Pb2VO2(SeO3)2Cl (#4); r2SCAN+rVV10; formation energy per atom: -1.51 eV atom⁻¹
cesium hydroxide (#36); revPBE; formation energy per atom: -1.19 eV atom⁻¹; vs measured: CsOH (Cmcm): formation enthalpy = -406.7 kJ/mol, or -1.405 eV/atom (298 K)
L12 Pd3Sn (#221); hybrid DFT (HSE06); formation energy per atom: -0.65 eV atom⁻¹
tetragonal gadolinium dicarbide; r2SCAN+D3; formation energy per atom: -0.32 eV atom⁻¹; vs measured: formation enthalpy = -25 kcal/mol (298 K)
Ba3V4O13 (#15); PBE+U (remark: it relaxed far from the starting structure); formation energy per atom: -2.85 eV atom⁻¹
SrCu2O2 (I41/amd); DFT (r2SCAN); formation energy per atom: -1.51 eV atom⁻¹
neodymium tetraboride (#127); RPBE; formation energy per atom: -0.55 eV atom⁻¹; vs measured: formation enthalpy = -266 kJ/mol, or -0.552 eV per atom (give or take 0.016, at 298 K)
GaF3 (R-3c); OFR2; formation energy per atom: -2.60 eV atom⁻¹; vs measured: formation enthalpy = -1163 kJ/mol, or -3.0134 eV/atom (hexagonal)